Computed values

r2SCAN predicts that Sr2TeO5 (space group #14) has an average volume per atom of 14.7 A^3/atom.

r2SCAN predicts that TiMn4Al3 (space group #166) has an average volume per atom of 14.2 A^3/atom.

r2SCAN+U predicts that MnFeO3 (space group #9) has an average volume per atom of 10.2 A^3/atom.

r2SCAN gives CoPd17Ge3Si6 (space group #38) an average volume per atom of 14.4 A^3/atom.

r2SCAN+U predicts that copper aluminate (space group #122) has an average volume per atom of 10.6 A^3/atom. Experimentally, CuAl2O4 (Fd-3m) has a volume of 9.40 Å³/atom (diffraction).

r2SCAN gives CaCuSnS2 (space group #6) an average volume per atom of 21.5 A^3/atom.

r2SCAN predicts that TiV2Mn4Ga (space group #139) has an average volume per atom of 13.2 A^3/atom.

r2SCAN predicts that ScHf2N (space group C2221) has an average volume per atom of 17.6 A^3/atom.

r2SCAN+rVV10 predicts that Cu2SnPS4F (space group #4) (spin-paired calculation) has an average volume per atom of 18.6 A^3/atom.

r2SCAN gives TiGe3 (space group #51) an average volume per atom of 17.6 A^3/atom.

r2SCAN gives AlRhZrO5 (space group P21/c) an average volume per atom of 10.4 A^3/atom.

r2SCAN+U gives pyrochlore manganese pyroantimonate an average volume per atom of 11.9 A^3/atom. As measured, Mn2Sb2O7 (P3121) has a volume of 11.80 Å³/atom (diffraction).

r2SCAN+rVV10 predicts that In2GeTe4 (space group #82) has an average volume per atom of 36.1 A^3/atom.

r2SCAN gives Li7O3 (space group #194) an average volume per atom of 10.2 A^3/atom.

r2SCAN+rVV10 predicts that FePb2Sb (space group #12) has an average volume per atom of 27.1 A^3/atom.

r2SCAN gives Mg6As (space group Cmcm) an average volume per atom of 22.9 A^3/atom.

r2SCAN predicts that Ca2PtGeP4 (space group P-1) has an average volume per atom of 20.7 A^3/atom.

r2SCAN+rVV10 predicts that alpha-GeTe (space group R3m) (no spin) has an average volume per atom of 27.2 A^3/atom. In experiments on GeTe (Fm-3m), the volume is 27.27 Å³/atom (diffraction).

r2SCAN predicts that CoSn2Si2 (space group #12) has an average volume per atom of 19.3 A^3/atom.

r2SCAN+rVV10 predicts that Ti3AlP4 (space group #6) has an average volume per atom of 16.5 A^3/atom.

r2SCAN gives Ni6Ir (space group #2) an average volume per atom of 11.2 A^3/atom.

r2SCAN+rVV10 predicts that TiMoCo2Ge2 (space group #31) has an average volume per atom of 13.2 A^3/atom.

r2SCAN+rVV10 predicts that YAu4P2F (space group #65) has an average volume per atom of 19.2 A^3/atom.

r2SCAN gives TaPd2Ge3 (space group #62) an average volume per atom of 16.6 A^3/atom.

r2SCAN predicts that CaMn3Cu2 (space group #191) has an average volume per atom of 17.2 A^3/atom.

r2SCAN+rVV10 predicts that chromium phosphide (space group #62) has an average volume per atom of 13.7 A^3/atom. When it is measured, the volume is 12.47 Å³/atom (diffraction).

r2SCAN+rVV10 predicts that Na2InBi (space group #225) has an average volume per atom of 26.9 A^3/atom.

r2SCAN+U gives InVO3 (space group #13) an average volume per atom of 11.5 A^3/atom.

r2SCAN+rVV10 predicts that dwornikite (NiSO4·H2O) has an average volume per atom of 9.3 A^3/atom. As measured, it has a volume of 9.50 Å³/atom (193 K, diffraction).

r2SCAN predicts that BaMgSbBr (space group #129) has an average volume per atom of 32.5 A^3/atom.

r2SCAN predicts that Ba2GaO3 (space group #4) has an average volume per atom of 19.4 A^3/atom.

r2SCAN+U gives CuNiCoFeO4 (space group P21/m) an average volume per atom of 10.4 A^3/atom.